DFT results

crystal; space group; case; theory; remark; result; measured
TaTiS3Te; P3m1; -; PBE+D3(BJ); -; mean density of states in a window of roughly ±0.2 eV centred on E_F 0.798 states/eV per atom; -
MnSSe; P2/m; -; DFT-LDA; -; "mean density of states in a window of roughly ±0.2 eV centred on E_F 0.613 states/eV per atom; spin polarisation near the Fermi level -25.33 %; largest atomic spin magnetic moment 2.545 μB"; -
Ta2ZnSi; Pmmm; at the lattice parameters of Ta2ZnGe; GGA-PBE; without LO-TO splitting; highest-frequency Γ mode without LO–TO splitting 287 cm⁻¹; -
CoPd2Ni; Cmmm; -; GGA-PBEsol; -; "mean density of states in a window of roughly ±0.2 eV centred on E_F 1.455 states/eV per atom; mean Fermi velocity ⟨v_F⟩ 2.446 10⁵ m/s; spin polarisation near the Fermi level -75.99 %; largest atomic spin magnetic moment 1.973 μB"; -
Cu2CdHfO4; P4mm; -; GGA-PBE; doubtful: it includes the strain energy of another functional's geometry; formation energy -1.22 eV per atom; -
W2MoS4Se2; -; sheet; HSE; -; calculated lowest direct bandgap 2.317 eV; -
V3MnCP2; P-62m; -; GGA-PBE; -; magnetic moment 0.22 Bohr magnetons per atom; -
AuCuSn2; P-3m1; ε_[1-100] = -1.5%, uniaxial; GGA-PBE; -; cell volume per atom 21.4 Å3/atom; -
GeSi2N4; Pm; -; GFN1-xTB (tight binding); -; directionally averaged hole effective mass (harmonic mean) 1.976 m_e; -
MgZn2O3; P3m1; under biaxial strain of -0.75% in the (0001) plane; PET-MAD-S 1.6 (machine-learned potential); without LO-TO splitting; highest-frequency Γ mode without LO–TO splitting 609 cm⁻¹; -
Cu3Au-type Pt3Mn; -; spin-restricted; r²SCAN; -; cell volume per atom 14.2 Å3/atom; Pt3Mn (Pm-3m): volume 14.80 Å³/atom (diffraction)
ScBN2; Pmma; -; DFT-LDA; doubtful: it includes the strain energy of another functional's geometry; formation energy -1.36 eV per atom; -